Simulation summary

| formula | space group | method | result | expt. |
|---|---|---|---|---|
| Li3TcO4 | Pmmn | r2SCAN shifted to the HSE06 gap | refractive index at 589 nm for light polarized along a 2.57; n (E ∥ b, λ = 589 nm) 2.04; RI at 589 nm (along c) 2.04 | - |
| CaZn2MnF8 | I-4 | r2SCAN+U | net magnetic moment μ 0.4 μB per atom | - |
| ordered Hf<sub>0.8</sub>Zr<sub>0.2</sub>Rh | #123 | DFT-r2SCAN | plasma frequency ω<sub>p</sub> 5.18 eV; root mean square (RMS) electron velocity on the Fermi surface 4.74 ×10⁵ m/s; ρ<sub>0</sub> × λ 9.23 ×10⁻¹⁶ Ω m²; ω<sub>p</sub>,min 2.96 eV; largest intraband plasma frequency 5.99 eV; ρλ along the most favorable axis 7.01 ×10⁻¹⁶ Ω m² | - |
| C<sub>17</sub>H<sub>11</sub>NO<sub>4</sub> | #2 | DFT-HSE06 | calculated minimum direct band gap 4.00 eV; calculated electronic band gap E<sub>g</sub> with SOC included 3.98 eV | - |
| Nb8N | P42/mnm | DFT-r2SCAN | formation energy from the elements -0.3 eV atom⁻¹ | - |
| TiNi<sub>4</sub>Ga | #12 | DFT-r2SCAN | bulk modulus B<sub>0</sub> 194 GPa | - |
| Hf<sub>5</sub>Co<sub>4</sub> | #12 | DFT-r2SCAN | formation energy from the elements -0.2 eV atom⁻¹ | - |
| CaCrAs<sub>2</sub>O<sub>7</sub> | #14 | r2SCAN+U | electron occupation of the 2p subshell per oxygen atom 4.9; VBM-referenced center of mass of the occupied O 2p partial DOS -4.87 eV | - |
| Cs2RbSr2Br7 | I4/mmm | r2SCAN+rVV10 | average Cs Bader charge 0.87 e; average Rb Bader charge 0.91 e; average Sr Bader charge 1.56 e; average Br Bader charge -0.82 e | - |
| HfMoIr6 | P4/mmm | DFT-r2SCAN | imaginary dielectric function ε<sub>2</sub> (interband only) at 3 eV 28; imaginary dielectric function ε<sub>2</sub> (interband only) at 5 eV 13 | - |
| PdAu<sub>6</sub>Sn | #187 | DFT-r2SCAN | elastic stiffness constant C<sub>11</sub> 163 GPa; elastic stiffness constant C<sub>12</sub> 131 GPa; elastic stiffness constant C<sub>13</sub> 118 GPa; elastic stiffness constant C<sub>33</sub> 180 GPa; elastic stiffness constant C<sub>44</sub> 19.6 GPa | - |
| Nd<sub>2</sub>Pd<sub>2</sub>O<sub>7</sub> | #227 | DFT-r2SCAN | E(VB) − E(VB−1) 0.00 eV | - |
| inverse Heusler Fe<sub>2</sub>CoGe | - | r2SCAN+SOC | spin magnetization μ₀M 1.50 T | saturation moment per atom 1.25 μB (polycrystal, 5 K, SQUID magnetometry at 5 T) |
| Ni<sub>9</sub>Pt<sub>2</sub>Sb | #123 | DFT-r2SCAN | electron occupation of the 5p subshell per antimony atom 3.6; occupied Sb 5p band centre relative to E<sub>F</sub> -5.40 eV | - |
| Tl<sub>2</sub>AcReO<sub>6</sub> | #12 | DFT-r2SCAN | thallium electric field gradient (V<sub>zz</sub>) 2.11 ×10²¹ V/m²; asymmetry parameter of the electric field gradient at Tl 0.19; actinium electric field gradient (V<sub>zz</sub>) -18.3 ×10²¹ V/m²; asymmetry parameter of the electric field gradient at Ac 0.37; rhenium electric field gradient (V<sub>zz</sub>) -5.92 ×10²¹ V/m²; asymmetry parameter of the electric field gradient at Re 0.34 | - |
| Zr<sub>2</sub>Pt<sub>9</sub>Zn | #123 | DFT-r2SCAN | unscreened plasma energy of the conduction electrons 3.51 eV; smallest principal value of unscreened ħω_p 3.36 eV; solar absorptance α<sub>s</sub> (opaque) 42 %; T<sub>lum</sub> (film thickness 10 nm) 11 %; hyperbolic bandwidth 0.00 eV; mean ε2 over 800–2500 nm (interband only, no Drude term) 26 | - |